When YBiOS2 (space group Ima2) is calculated with PBEsol, the volume is 20 Å³/atom. We ran HSE06 on rhombohedral FrPtF6 (space group R-3m) (+1% (0001) biaxial strain) (remark: doubtful: the cell isn't fully relaxed) and found that its volume is 21 Å³/atom. We ran r²SCAN on orthorhombic GaAlAsSb (space group Pmc21) ((100)-plane biaxial strain: +1%, cell clamped out of plane) and found that its softest optical mode frequency at q = 0 (negative if unstable) is 55.56 1/cm. We ran PBEsol on hexagonal Ti2Sn (space group P-62m) and found that its volume is 18 Å³/atom. Measurements on Ti2Sn (P63/mmc) find a volume of 17.81 Å³/atom (diffraction).